Formula  Symmetry  System  Method  Calculated band gap [eV]  experiment
3R graphite (carbon)  -  (0001) in-plane biaxial strain of +2%, no out-of-plane cell relaxation  r²SCAN  0.00  unstrained C (phase not stated): band gap = 5.5 eV (293 K, insulating carbon)
KScTi2O6 (potassium scandium titanium oxide)  Amm2  lattice fixed to that of KScZr2O6  PBE+U  2.71  -
Mg2AlTaO6  Fm-3m  -  PW91  1.75  -
aluminum fluoride (AlF3)  Pm-3m  -  r²SCAN  8.67  AlF3 (R-3c): band gap = 11.0 eV (approximate value)
MnMoSi2  P21  -  revPBE  0.00  -
Mg2InAl3O8 (magnesium indium aluminum oxide)  Cm  -  GGA-PBEsol  2.96  -
ScSi2NbO8  I-4m2  lattice fixed to that of LuSi2NbO8  DFT-LDA  2.59  -
ZnIn2Te4  I-4  +0.5% biaxial strain in the (001) plane  revPBE+D3(BJ)  1.08  unstrained ZnIn2Te4 (I-4): band gap = 1.4 eV (roughly, a direct gap, at an unstated temperature, by optical absorption)
ordered GaTe0.5Se0.5  P-6m2  -  HSE06@PBE  0.68  GaTe0.5Se0.5 (alloy, monoclinic, C2/m): band gap = 1.8 eV (nanostructure, photoluminescence)
W2TeO9  Cmmm  at 5 GPa  GGA-PBE  0.64  -
BiVSi2S2  P4mm  lattice fixed to that of ScVSi2S2  GGA-PBEsol  0.00  -
CSi9  I-4  -  HSE06@PBE  1.37  -
cubic strontium stannate  -  -1% strain applied along the [001] axis  GW (G₀W₀@PBE)  2.52  unstrained SrSnO3 (Pnma): band gap = 4.16 eV
TiMoVN3 (titanium molybdenum vanadium nitride)  Imm2  P = 3 GPa  DFT-LDA  0.00  -
gold(I) bromide (AuBr)  -  free-standing 2D crystal, uniaxial strain of +3% in the sheet plane, transverse to the shortest primitive vector  GGA-PBEsol  1.93  -
VNbO4 (vanadium niobium oxide)  Pmma  under uniaxial strain of +3% in the [010] direction, other dimensions fixed  GGA-PBE  0.00  -